DFT results

Task: estimate the MACE-MPA-0 (machine-learned potential) result for Hf3ZrN2S2 (P3m1) (remark: without LO-TO splitting).
Answer: maximum zone-center phonon frequency (no LO-TO splitting) 421 cm-1

Task: estimate the rev-vdW-DF2 result for magnesium thioaluminate (MgAl2S4) (R-3m, rhombohedral).
Answer: average volume per atom 20.7 A^3/atom
In the lab, MgAl2S4 (Pnma) shows a volume of 19.10 Å³/atom (diffraction).

Q: What does HSE06+BSE give for NaLiNb2O6 (sodium lithium niobium oxide) (R3, rhombohedral)?
A: The lowest direct exciton binding energy is 1.260 eV, the lowest bright exciton energy is 4.580 eV and the n at 589 nm including e–h interaction is 2.164.

Q: What does r2SCAN meta-GGA give for rock-salt aluminum nitride (+1.6% [111] uniaxial strain)?
A: The average volume per atom is 8.3 A^3/atom.
Measurements on unstrained AlN (P63mc) find a volume of 10.43 Å³/atom (diffraction).

Task: estimate the DFT-LDA result for ordered Sr0.5Ca0.5Au (Fm-3m, cubic).
Answer: density of electronic states g(E) within roughly 0.2 eV on either side of the Fermi level 0.639 states/eV per atom and avg. Fermi velocity v_F 6.750 10⁵ m/s

Task: estimate the N12 result for Zn2ZrTiO6 (zinc zirconium titanium oxide) (R3, rhombohedral).
Answer: reciprocal of the direction-averaged inverse hole effective mass 2.414 m₀

Task: estimate the PET-OMat-S (machine-learned potential) result for ordered Si0.5Ge0.25Sn0.25 (Fmm2, orthorhombic) (pressurized to 2 GPa).
Answer: average volume per atom 25.3 A^3/atom

Task: estimate the PET-OMat-S (machine-learned potential) result for the Co-Pd-Cu-In compound CoPdCu2In (P3m1, trigonal) (remark: not the ground state; without LO-TO splitting).
Answer: maximum zone-center phonon frequency (no LO-TO splitting) 248 cm-1

Q: What does HSE06 hybrid DFT give for TiNiAl4 (Amm2) (remark: doubtful: it includes the strain energy of another functional's geometry)?
A: The formation energy per atom is -0.41 eV/atom.

Task: estimate the r2SCAN meta-GGA result for Al5B2P2As5 (R3m, rhombohedral).
Answer: reciprocal of the direction-averaged inverse hole effective mass 0.318 m₀

Task: estimate the r2SCAN+rVV10 result for the Sc-Pd-Ni-Cu compound Sc4PdNi2Cu (R-3m, rhombohedral).
Answer: formation energy per atom -0.53 eV/atom

Q: What does r2SCAN+rVV10 give for the Ta-Fe compound Ta5Fe (P4/mmm, tetragonal) ((100) biaxial strain, ε = -1.2%)?
A: The density of electronic states g(E) within roughly 0.2 eV on either side of the Fermi level is 0.855 states/eV per atom, the spin polarisation of the electronic states near the Fermi level is 5.42 %, the maximum local spin moment is 1.660 μ_B, the strain energy is 4.284 meV/atom and the average in-plane stress (tensile positive) is -3.176 GPa.

Q: What does SevenNet-0 (machine-learned potential) give for TaNbMo2 (C2/m)?
A: The Voigt–Reuss–Hill shear modulus is 35.33 GPa, the modulus of elasticity (Hill average) is 100.7 GPa, the ν_H is 0.425, the v_L (polycrystal) is 4.886 km s⁻¹, the isotropic aggregate V_S is 1.762 km s⁻¹ and the θ_D from the mean sound velocity is 231.8 K.

Q: What does GGA-PBEsol give for ZnCd4STe4 (R3m, rhombohedral) (-1.5% (11-20) biaxial strain, out-of-plane dimension fixed)?
A: The minimum optical phonon frequency ω_min at the Γ point (imaginary modes negative) is 20.00 cm-1.

Q: What does HSE06 hybrid DFT give for the V-Au compound VAu (Pmma, orthorhombic) (in the unit cell of VPt)?
A: The minimum optical phonon frequency ω_min at the Γ point (imaginary modes negative) is 84.60 cm-1.

Q: What does GGA-PBEsol give for Sr2Si3GeO10 (P-1) (on the lattice of Ca2Si3GeO10)?
A: The ε(0) is 10.0.

Q: What does r2SCAN meta-GGA give for LaLuY2O6 (lanthanum lutetium yttrium oxide) (Pm, monoclinic) (+0.5% [100] uniaxial strain) (remark: without LO-TO splitting)?
A: The maximum zone-center phonon frequency (no LO-TO splitting) is 585 cm-1.

Task: estimate the GGA-PBEsol result for the Mg-Ga compound MgGa2 (R-3m, rhombohedral).
Answer: minimum optical phonon frequency ω_min at the Γ point (imaginary modes negative) 135.4 cm-1

Task: estimate the GGA-PBEsol result for the Ba-Ca-Cu-Ga compound BaCaCuGa (R3m, rhombohedral).
Answer: room-temperature resistivity 57.2 micro-ohm cm

Task: estimate the PET-MAD-S 1.6 (machine-learned potential) result for the Au-Sn compound AuSn2 (Pnnm, orthorhombic) (remark: doubtful: it relaxed to a cell whose proportions differ from the given one's by over 8%).
Answer: formation energy per atom -0.10 eV/atom
Measurements on AuSn2 (ε, Pbca) find a formation enthalpy of -42.43 kJ/mol (273 K).

Q: What does r2SCAN meta-GGA give for the Mg-Rh compound MgRh5 (P-62m, hexagonal)?
A: The formation energy per atom is -0.10 eV/atom.

Task: estimate the HISS result for the Sr-Ni-Ga compound SrNi2Ga3 (P6/mmm, hexagonal).
Answer: calculated bandgap 0.00 eV

Q: What does GGA-PBEsol give for Al2Ag2SSe3 (C2, monoclinic)?
A: The average volume per atom is 23.1 A^3/atom.

Q: What does MACE-MPA-0+D3(BJ) (machine-learned potential) give for IrCdRbBr4Cl2 (C2, monoclinic) ((100) biaxial strain, ε = +2.4%)?
A: The average volume per atom is 33.1 A^3/atom.

Task: estimate the SG4 result for the Ti-Co-Ag compound Ti3Co2Ag3 (P-62m, hexagonal).
Answer: average volume per atom 14.7 A^3/atom

Task: estimate the BEEF-vdW result for Cs2AgCl7 (cesium silver chloride) (I4/mmm, tetragonal).
Answer: calculated bandgap 0.83 eV

Task: estimate the r2SCAN meta-GGA result for NiCo2Si3 (nickel cobalt silicide) (P4/mmm, tetragonal) (in the unit cell of RuCo2Si3).
Answer: density of electronic states g(E) within roughly 0.2 eV on either side of the Fermi level 0.635 states/eV per atom

Q: What does HSE06 hybrid DFT give for CuHg2AlS4 (copper mercury aluminum sulfide) (I-4, tetragonal)?
A: The calculated bandgap is 1.40 eV.

Q: What does GGA-PBEsol give for the Ta-Rh compound Ta4Rh (I4/m, tetragonal)?
A: The formation energy per atom is -0.22 eV/atom.

Q: What does r2SCAN meta-GGA give for CsKTe (cesium potassium telluride) (P4/nmm, tetragonal)?
A: The calculated E_g^dir is 2.483 eV.

Q: What does HISS give for TiPtSi (F-43m)?
A: The calculated E_g^dir is 2.915 eV.

Task: estimate the DFT-LDA result for Cu2GaSi (copper gallium silicide) (P4/mmm, tetragonal).
Answer: density of electronic states g(E) within roughly 0.2 eV on either side of the Fermi level 0.323 states/eV per atom